Simulation summary

| Formula | Symmetry | Case | Method | Remark | Computed band gap [eV] | observed |
|---|---|---|---|---|---|---|
| Cu<sub>2</sub>CdSiSe<sub>2</sub>Te<sub>2</sub> | C2 | - | HSE12 | - | 1.63 | - |
| Ir2Rh3Pt2 | C2/m | - | r2SCAN | - | 0.00 | - |
| wurtzite indium mononitride | P6<sub>3</sub>mc | - | PBE0 | - | 1.23 | band gap 0.7 eV (photoluminescence) |
| HfZrPtS<sub>6</sub> | P3m1 | - | rev-vdW-DF2 | - | 0.50 | - |
| Na8AgAuBr6 | Immm | - | HSE06 | - | 1.91 | - |
| CSe<sub>2</sub> (carbon diselenide) | P4<sub>2</sub>/mnm | - | evGW0@r²SCAN | - | 4.41 | - |
| Y<sub>6</sub>WO<sub>12</sub> | R-3 | +2% uniaxial strain along [0001], other dimensions held | TASK | - | 4.12 | - |
| ZnMg2S3 | P3m1 | - | HSE06 | - | 3.77 | - |
| Zr<sub>2</sub>Zn<sub>3</sub>Al<sub>3</sub> | Pmmm | +1.5% biaxial strain in the (100) plane | r2SCAN | - | 0.00 | - |
| orthorhombic perovskite ScVO<sub>3</sub> | - | - | PBEsol | - | 0.00 | - |
| C<sub>3</sub>ClN | P2<sub>1</sub>/m | - | HSE06+D3 | - | 5.16 | - |
| TiCo2B4 | Immm | - | MS-PBEl | - | 0.00 | - |
| ordered Zn<sub>4</sub>Al<sub>0.5</sub>Ga<sub>0.5</sub> | C2/m | - | HSE06 | doubtful: it relaxed to a cell whose proportions differ from the given one's by over 8% | 0.00 | - |
| IrCo6Pt5 | Cmmm | - | r2SCAN | - | 0.00 | - |
| InGeTe<sub>3</sub> | R-3 | -1.5% biaxial strain in the (0001) plane | r²SCAN+D3(BJ) | - | 0.80 | - |
| Sr<sub>3</sub>Sb<sub>2</sub>O<sub>8</sub> | R-3m | +1% biaxial strain in the (0001) plane | r2SCAN | - | 3.30 | - |
| In<sub>2</sub>Sb<sub>2</sub>Se<sub>3</sub>Te<sub>3</sub> | P2/m | on the lattice of Bi2Sb2Se3Te3 | HSE06+D3(BJ) | - | 0.00 | - |
| C24H18NPS | P-1 | - | MS-PBEl | - | 2.98 | - |
| MgCd4Zn3Te8 | P3m1 | - | CAM-B3LYP | - | 4.09 | - |
| GaBr<sub>2</sub> (digallium tetrabromide) | P-3m1 | - | HSE06 | - | 0.00 | - |
| θ-Al2Cu | I4/mcm | - | LDA | - | 0.00 | band gap 0 eV (Al2Cu type, a metal, no gap) |
| Ti<sub>4</sub>Cr<sub>3</sub>C<sub>2</sub>N<sub>5</sub> | R3m | on the lattice of Hf4Cr3C2N5 | r2SCAN | - | 0.00 | - |
| C<sub>14</sub>H<sub>14</sub>N<sub>4</sub>O<sub>4</sub> | P-1 | - | GW (G0W0@PBE) | - | 4.25 | - |
| URe<sub>2</sub> | P6<sub>3</sub>/mmc | - | HSE06 | - | 0.00 | - |
| Zr<sub>2</sub>Pt<sub>2</sub>Se<sub>5</sub>Te<sub>3</sub> | P3m1 | -2.4% biaxial strain in the (0001) plane | rev-vdW-DF2 | - | 0.00 | - |
| N (elemental nitrogen) | R-3c | at 0.5 GPa | HSE06+D3 | doubtful: the pseudopotential, basis or grid may have caused an error | 9.32 | N2 (Pa-3): optical gap 8.5 eV (film, 6 K, VUV absorption) |
| RuO<sub>4</sub> (ruthenium tetraoxide) | C2/c | - | GW (G0W0@r²SCAN) | - | 4.82 | - |
| Hf<sub>3</sub>NiRh<sub>2</sub> | P4/mmm | - | HSE06 | - | 0.00 | - |
| SrCuMn2F8 | Cmmm | on the lattice of SrCuFe2F8 | PBEsol+DMFT | - | 6.50 | - |
| Ag<sub>2</sub>Au<sub>6</sub>BiSb | C2 | - | HISS | - | 0.00 | - |
| K<sub>3</sub>AuSn<sub>4</sub> | Pmmn | at 2 GPa | M06-SX | - | 0.87 | - |
| KAuCl4 (potassium tetrachloroaurate) | No. 14 | uniaxial ε_[010] = +2.4%, ε_⊥ = 0 | HSE06@PBE | - | 2.80 | - |